Calculated properties

1. MgZnO2 (R-3m): HSE06@PBE computed direct band gap 4.843 eV; vs experiment: MgZnO2 (alloy, P63mc): band gap 4.5 eV (film)
2. Mg3ZnTi2Si2O12 (P1, No. 1), with the lattice vectors of Mg3ZnGe2Si2O12: r2SCAN meta-GGA computed direct band gap 3.933 eV